As measured, Mo2S3 (P21/m) has a formation enthalpy of -99 kcal/mol, or -0.859 eV/atom (298 K). PET-OMATPES (a learned potential that was trained on r2SCAN), at its own relaxed structure and not DFT's gives Mo$_2$S$_3$ in P2$_1$/m, No. 11 an E$_f$ of -0.81 eV/atom.
In the lab, CuSbS2 (Pnma) shows a formation enthalpy of -126.9 kJ/mol (powder, 298 K, EMF with a Cu+ solid electrolyte). r2SCAN+D4 gives chalcostibite CuSbS$_2$ an E$_f$ of -0.33 eV/atom.
r2SCAN+D3 predicts that Rb2ZrF6 in P-3m1 has an E$_f$ of -3.70 eV/atom.
When ZrO2 (P21/c) is measured, the formation enthalpy is -263.04 kcal/mol, or -3.8022 eV/atom (α, monoclinic, single crystal, 298.15 K). SCAN predicts that baddeleyite (ZrO$_2$) has an E$_f$ of -3.79 eV/atom.